## TiSnPt2Se8 (No. 156), neutral antisite Sn on the Pt sublattice (site 1 of 2), relative to the pure elements, supercell of 36 atoms
optB88-vdW results
remark: doubtful: it includes the strain energy of another functional's geometry
defect formation enthalpy ΔHf: 0.20 eV

## PbTe, (11-20)-oriented film, ca. 11 Å thick, outermost lead exchanged for mercury
HSE06 results
ionization potential: 5.12 eV

## YbH2O2Cl (P21/m), Se substituting for Cl, 1 in 4
OFR2 results
mean density of states in a window of roughly ±0.4 eV centred on EF: 0.119 states/eV per atom

## LaScO3 (No. 148)
HSE06 results
computed electronic band gap: 5.56 eV
experiment: LaScO3 (Pnma): band gap 6.0 eV (onset of optical conductivity)

## AuInSTe (No. 8)
HSE06 results
mean density of states in a window of roughly ±0.4 eV centred on EF: 0.209 states/eV per atom

## Hf5Mn4Ga (No. 123)
r²SCAN results
mean atomic volume: 17.7 A^3/atom

## YZr4O9 (No. 1), neutral O-site vacancy (site 9 of 9), relative to the pure elements, supercell of 28 atoms
r²SCAN+D3(BJ)-ATM results
defect formation enthalpy ΔHf: 6.05 eV

## (100) CaIrSn surface (No. 129), thickness t = 6.6 Å
LDA results
remark: doubtful
mean density of states in a window of roughly ±0.2 eV centred on EF: 0.516 states/eV per atom

## (10-10) SnGe3 surface (No. 148), thickness t = 9.0 Å
r²SCAN results
remark: doubtful
mean density of states in a window of roughly ±0.2 eV centred on EF: 0.277 states/eV per atom

## LuCuIn (No. 157), Sc substituting for Lu, sublattice concentration 1/9
HSE06 results
mean density of states in a window of roughly ±0.4 eV centred on EF: 0.312 states/eV per atom

## Pd6BBi2 (Fm-3m)
vdW-DF results
remark: doubtful
mean density of states in a window of roughly ±0.2 eV centred on EF: 0.432 states/eV per atom

## MgAl2GeO6 (No. 15), In substituting for Mg, sublattice concentration 1/4
TM results
net spin magnetic moment per cell: 0.926 μB
maximum site-projected spin moment: 0.381 μB